First-principles data

With GGA-PBEsol, we obtain for LiNbO3 (space group P21/c) (uniaxial [010] strain of +2%) a mean atomic volume of 12.0 Å3/atom. In the lab, unstrained LiNbO3 (R3c) shows a volume of 10.62 Å³/atom (293 K, diffraction).

Calculations on fcc Cu with rev-vdW-DF2 yield a mean atomic volume of 11.7 Å3/atom. As measured, Cu (Fm-3m) has a volume of 11.81 Å³/atom (diffraction).

With SevenNet-l3i5 (machine-learned potential), we obtain for WCrO4 (space group Cmmm) (remark: doubtful: it relaxed to a cell whose proportions differ from the given one's by over 8%) a mean atomic volume of 11.3 Å3/atom.

Calculations on NbZr2O6 (space group P-3m1) (+0.5% biaxial strain parallel to (11-20)) with GGA-PBE yield a unit-cell parameter a of 3.601 Å, a unit-cell parameter c of 8.842 Å, a volumetric mass density of 6.241 g cm⁻³, a mean nearest-neighbour distance of 2.184 Å, a shortest bond length from Zr to its first coordination sphere of 2.204 Å and a longest Zr–X distance (X = first-shell neighbor) of 2.242 Å.

Calculations on TbCuIn (space group P-62m) (-2.25% biaxial strain parallel to (0001)) with GGA-PBEsol yield a strain perpendicular to the (0001) plane of 3.339 %.

With GFN1-xTB (tight binding), we obtain for WMoS2Se2 (space group P-6m2) (remark: doubtful: it relaxed to a cell whose proportions differ from the given one's by over 8%) an elastic modulus C13 of 10.70 GPa, an elastic modulus C33 of 90.35 GPa and an elastic modulus C44 of 11.98 GPa.

Calculations on Ni (space group Fm-3m) (-1.5% biaxial strain parallel to (111)) with MEAM (force field) yield a mean atomic volume of 10.7 Å3/atom. In experiments on unstrained Ni (Fm-3m), the volume is 10.94 Å³/atom (diffraction).

Calculations on 4H-SiC (uniaxial [0001] strain of +3%) with GFN1-xTB (tight binding) yield a hole effective mass (harmonic mean over directions) of 1.000 m_0, a strain energy Es of 13.01 meV/atom and a σ (uniaxial, tension positive) of 12.19 GPa. Experiment gives unstrained SiC (4H, P63mc) a hole mass of 1 m_e (density-of-states).

Calculations on bcc Pt with AM05 yield a mean atomic volume of 15.1 Å3/atom. In experiments on Pt (Fm-3m), the volume is 15.09 Å³/atom (diffraction).

With PET-MAD-S 1.6 (machine-learned potential), we obtain for InGaO3 (space group Cm) (uniaxial [010] strain of +1%) a mean atomic volume of 12.0 Å3/atom. As measured, unstrained InGaO3 (P63/mmc) has a volume of 11.42 Å³/atom (diffraction).

Calculations on KIn2CAs (space group P4mm) with GGA-PBE yield a lowest zone-center optical phonon frequency (negative if imaginary) of 56.81 cm⁻¹.

With PET-OMat-S (machine-learned potential), we obtain for Ti2W2AlC3 (space group P3m1) a lowest zone-center optical phonon frequency (negative if imaginary) of 42.61 cm⁻¹.